## CdCl2-type NiCl$_{2}$ (space group R$\bar{3}$m), -1.5% biaxial strain in the (0001) plane
DFT (LDA) results
cell volume per atom: 17.6 Å³/atom
expt.: unstrained NiCl2 (R-3m): volume 20.31 Å³/atom (diffraction)